Compound, Symmetry, measured, Functional, Total (electronic + ionic) dielectric constant
BaCuTeO6, P312, -, r2SCAN and HSE06, 12.6
perovskite KCuF3, I4/mcm, -, r2SCAN and HSE06, 6.6
LaTiNbO6, C2, -, r²SCAN, 27.9
Rb3TlCl6, P21/c, -, r2SCAN and r2SCAN+rVV10, 7.0
TiO(IO3)2, Cmc21, -, r2SCAN and r2SCAN+rVV10, 15.9
Ba2CaO3, P-3m1, -, r²SCAN, 35.3
matlockite-type BaIF, -, static permittivity 8.8, r2SCAN and r2SCAN+rVV10, 8.7
RbInS2, I4/mcm, -, r2SCAN and r2SCAN+rVV10, 7.6
LaTiSbO6, P312, -, r²SCAN, 21.6
Cr3(PO4)2, P-1, -, r2SCAN+U and HSE06, 6.7
groatite (NaCaMn2(HPO4)2(PO4)), -, -, r2SCAN+U and HSE06, 8.3
BaRuO5, R-3c, -, r²SCAN, 10.4
PuOBr, P4/nmm, -, r2SCAN and PBEsol+U, 24.9
V2O5, P2_1/c, V2O5 (Pmmn): static permittivity 14, r2SCAN and r2SCAN+rVV10, 9.3
PdSnS, P2_13, -, r²SCAN, 38.8
TbSF, P4/nmm, -, r²SCAN, 15.1
CaCu2SnS4, I-42m, -, r²SCAN, 9.8
Mo2Se3S, P3m1, -, r2SCAN and r2SCAN+rVV10, 13.0
CeB2O4Cl, P-1, -, r2SCAN+U and HSE06, 10.6
Sm4N2S3, C2/m, -, r²SCAN, 15.3
Cs2MnP2O7, Pnma, -, r2SCAN+U and HSE06, 6.3
Cs2S2, Immm, -, r2SCAN and r2SCAN+rVV10, 5.1
ScVCo2Sb2, Pmn21, -, r²SCAN, 30.9
Bi2Cu5B4O14, P-1, -, r2SCAN and HSE06, 9.9